First-principles data

Within HSE, wurtzite InAs (No. 186) is found to have a calculated band gap of 0.19 eV. When InAs (wurtzite, P63mc) is measured, the band gap is 0.44 eV (nanostructure, 300 K, polarized photocurrent spectroscopy).
W2Mo2Se3Te5 (No. 156) (uniaxial strain ∥ [0001]: +1%) was studied in optB88-vdW, where its calculated band gap equals 0.37 eV.